First-principles data

HSE12s run on Ir3Co in Pm-3m, on the lattice of Ir3Rh finished: net spin moment = 0.87 μB per atom
N12 run on tetragonal EuNiGe3 in I4mm, No. 107 finished: net spin moment = 1.36 μB per atom [measured: saturation moment per atom = 1.4 μB (BaNiSn3-type tetragonal, single crystal, in a saturating field, 1.8 K, single-crystal magnetisation)]
GGA-PBEsol run on tetragonal MnPt5 in P4/mmm, No. 123 (remark: not the ground state) finished: net spin moment = 0.57 μB per atom
GGA-PBEsol run on rhombohedral Ba2LaRuO6 in R-3, No. 148, +1.5% biaxial strain in (0001), no Poisson relaxation (remark: not the ground state) finished: net spin moment = 0.30 μB per atom